Computed values

## CuSnO2 [I4mm, no. 107]
PBE+D3(BJ) results
mass density: 5.669 g/cm³
mean distance to the closest neighbouring atom: 2.058 Å
lattice constant a: 3.844 Å
unit-cell edge length c: 8.495 Å
average of the 4 shortest interatomic distances from the Cu site: 2.014 Å

## Ga3AlN4 [R-3m, no. 166]
DFT-PBEsol results
mass density: 6.652 g/cm³
mean distance to the closest neighbouring atom: 2.081 Å
lattice constant a: 2.954 Å
unit-cell edge length c: 28.96 Å
average of the 6 shortest interatomic distances from the Ga site: 2.102 Å

## tin monocarbide (SnC) [P63mc, no. 186], started as P63mc (form 2)
DFT-PBE results
mass density: 6.602 g/cm³
mean distance to the closest neighbouring atom: 2.201 Å
lattice constant a: 3.595 Å
unit-cell edge length c: 17.63 Å
smallest separation between any tin atom and another atom: 2.200 Å

## PtSi4C4Sn [R3m, no. 160]
rev-vdW-DF2 results
mass density: 6.360 g/cm³
mean distance to the closest neighbouring atom: 1.975 Å
lattice constant a: 3.093 Å
unit-cell edge length c: 44.83 Å
average distance from the Pt site to its first coordination shell: 2.368 Å

## Cd3Hg3P4 [P-42m, no. 111]
DFT-PBE results
mass density: 6.997 g/cm³
mean distance to the closest neighbouring atom: 2.728 Å
lattice constant a: 6.347 Å
unit-cell edge length c: 6.261 Å
average of the 4 shortest interatomic distances from the Hg site: 2.757 Å

## Sr2ZrTiO6 [P4/mmm]
DFT-PBE results
mass density: 5.063 g/cm³
mean distance to the closest neighbouring atom: 2.157 Å
lattice constant a: 4.079 Å
unit-cell edge length c: 8.088 Å
average of the 6 shortest interatomic distances from the Zr site: 2.065 Å

## InGa3P4 [P3m1]
DFT-PBE results
mass density: 4.186 g/cm³
mean distance to the closest neighbouring atom: 2.407 Å
lattice constant a: 3.959 Å
unit-cell edge length c: 26.18 Å
average of the 4 shortest interatomic distances from the P site: 2.436 Å

## CoAg4 [P-1, no. 2]
DFT-PBEsol results
mass density: 10.50 g/cm³
mean distance to the closest neighbouring atom: 2.764 Å
lattice constant a: 3.938 Å
lattice parameter b: 4.853 Å
unit-cell edge length c: 4.855 Å
average of the 12 shortest interatomic distances from the Ag site: 2.802 Å

## KYZr2O6 [P4/mmm, no. 123]
DFT-PBE results
mass density: 4.819 g/cm³
mean distance to the closest neighbouring atom: 2.217 Å
lattice constant a: 4.106 Å
unit-cell edge length c: 8.307 Å
average of the 6 shortest interatomic distances from the Zr site: 2.080 Å

## Hf2NbC2N [I4mm]
DFT-PBE results
mass density: 11.41 g/cm³
mean distance to the closest neighbouring atom: 2.263 Å
lattice constant a: 3.211 Å
unit-cell edge length c: 13.77 Å
average of the 6 shortest interatomic distances from the Nb site: 2.279 Å

## NaCl-type tin monotelluride
DFT-PBE results
mass density: 6.220 g/cm³
mean distance to the closest neighbouring atom: 3.204 Å
lattice constant a: 6.407 Å
average of the 6 shortest interatomic distances from the Sn site: 3.204 Å
observed: density 6.45 g/cm³ (298 K), a = 6.29 Å (β, cubic)

## Cr2OSCl2 [Pmm2, no. 25]
r2SCAN+rVV10 results
mass density: 3.404 g/cm³
mean distance to the closest neighbouring atom: 2.229 Å
lattice constant a: 3.281 Å
lattice parameter b: 4.476 Å
unit-cell edge length c: 7.405 Å
average of the 2 shortest interatomic distances from the Cl site: 2.344 Å

## Mg2PCl [P-4m2, no. 115]
DFT-PBE results
mass density: 1.694 g/cm³
mean distance to the closest neighbouring atom: 2.562 Å
lattice constant a: 4.000 Å
unit-cell edge length c: 7.046 Å
average of the 4 shortest interatomic distances from the Mg site: 2.678 Å

## Cu2NiSnS4 [Fmm2]
DFT-PBEsol results
mass density: 4.891 g/cm³
mean distance to the closest neighbouring atom: 2.233 Å
lattice constant a: 7.476 Å
lattice parameter b: 7.485 Å
unit-cell edge length c: 10.50 Å
average of the 4 shortest interatomic distances from the Ni site: 2.176 Å

## germanium carbide (GeC) [R-3m, no. 166]
DFT-PBE results
mass density: 5.567 g/cm³
mean distance to the closest neighbouring atom: 1.791 Å
lattice constant a: 3.253 Å
unit-cell edge length c: 16.53 Å
average of the 3 shortest interatomic distances from the Ge site: 2.015 Å

## In3PAs2 [Imm2, no. 44]
DFT-r2SCAN results
mass density: 5.278 g/cm³
mean distance to the closest neighbouring atom: 2.589 Å
lattice constant a: 4.271 Å
lattice parameter b: 12.81 Å
unit-cell edge length c: 6.038 Å
average of the 4 shortest interatomic distances from the In site: 2.616 Å

## HgZnSeTe [Pmm2, no. 25]
DFT-PBE results
mass density: 6.570 g/cm³
mean distance to the closest neighbouring atom: 2.617 Å
lattice constant a: 4.346 Å
lattice parameter b: 4.403 Å
unit-cell edge length c: 6.241 Å
average of the 4 shortest interatomic distances from the Zn site: 2.601 Å

## WHfO4 [P21/c, no. 14]
DFT-PBEsol results
mass density: 9.995 g/cm³
mean distance to the closest neighbouring atom: 2.008 Å
lattice constant a: 5.696 Å
lattice parameter b: 4.842 Å
unit-cell edge length c: 5.736 Å
conventional-cell β: 116.4 deg

## La2Au4AgAl [R-3m, no. 166]
DFT-PBE results
mass density: 10.98 g/cm³
mean distance to the closest neighbouring atom: 2.853 Å
lattice constant a: 5.159 Å
unit-cell edge length c: 23.64 Å
average of the 2 shortest interatomic distances from the Al site: 2.632 Å

## In2Ga3N5 [R3m, no. 160]
DFT-PBEsol results
mass density: 6.509 g/cm³
mean distance to the closest neighbouring atom: 1.991 Å
lattice constant a: 3.313 Å
unit-cell edge length c: 40.97 Å
average of the 4 shortest interatomic distances from the N site: 2.038 Å

## GeScSbTe4 [I-4m2, no. 119]
DFT-PBE results
mass density: 5.706 g/cm³
mean distance to the closest neighbouring atom: 2.954 Å
lattice constant a: 6.027 Å
unit-cell edge length c: 12.01 Å
average of the 6 shortest interatomic distances from the Sc site: 2.988 Å

## thallium lead triiodide (TlPbI3) [Cmcm, no. 63]
DFT-r2SCAN results
mass density: 6.228 g/cm³
mean distance to the closest neighbouring atom: 3.284 Å
lattice constant a: 4.661 Å
lattice parameter b: 15.23 Å
unit-cell edge length c: 11.90 Å
average of the 6 shortest interatomic distances from the Pb site: 3.240 Å
observed: density 6.6 g/cm³ (measured density), a = 4.625, b = 14.885, c = 11.857 Å (diffraction, on the paper's own axes)

## Zr2V3Ni [R-3m, no. 166]
DFT-PBEsol results
mass density: 7.059 g/cm³
mean distance to the closest neighbouring atom: 2.655 Å
lattice constant a: 4.992 Å
unit-cell edge length c: 12.88 Å
average of the 6 shortest interatomic distances from the Ni site: 2.586 Å

## titanium(IV) oxide (TiO2) [P42/nmc, no. 137]
DFT-PBE results
mass density: 4.334 g/cm³
mean distance to the closest neighbouring atom: 1.895 Å
lattice constant a: 3.394 Å
unit-cell edge length c: 5.314 Å
average of the 4 shortest interatomic distances from the Ti site: 1.895 Å
observed: TiO2 (rutile, P42/mnm): density 4.17 g/cm³